Compound & Space group & System & Functional & Volume [Å³/atom] & measured \\
\hline
Hf$_2$V$_3$Co & P6$_3$/mmc & - & r2SCAN & 15 & - \\
K2NiF4-type Ba$_2$PbO$_4$ & - & - & r²SCAN+rVV10 & 18 & volume 17.44 Å³/atom (diffraction) \\
BaLa$_3$Sc$_4$O$_{11}$(OH) & Pm & - & HSE06 & 13 & - \\
VW$_2$B$_4$ & Immm & - & r2SCAN & 9 & - \\
Sr$_2$CrNpO$_6$ & C2/m & - & r²SCAN+U & 13 & - \\
BiO(NO$_3$) & Aem2 & - & r²SCAN+D4 & 13 & - \\
Mo$_3$Zn$_3$C & Fd$\bar{3}$m & - & r2SCAN & 13 & - \\
AcAlO$_3$ & Pm$\bar{3}$m & - & r2SCAN & 12 & - \\
Tb$_{32}$AgPo$_{31}$ & Pm$\bar{3}$m & - & r²SCAN+rVV10 & 31 & - \\
HoPtIn & P$\bar{6}$2m & - & PBEsol & 21 & - \\
Co10SnGe2O16 & R-3m & - & r²SCAN+U & 10 & - \\
Tl2Hg3Te4 & C2/c & - & r²SCAN+rVV10 & 32 & volume 31.42 Å³/atom (293 K, diffraction) \\
CaIr2O6 & P-31m & - & HSE06 & 13 & - \\
B2 SrCd & - & ISPIN = 1 & r2SCAN & 33 & SrCd (Pm-3m): volume 32.07 Å³/atom (diffraction) \\
Zr4NbNi4P4 & I4/m & - & r2SCAN & 14 & - \\
Sc$_5$Te$_3$ & Pnma & - & r2SCAN & 23 & - \\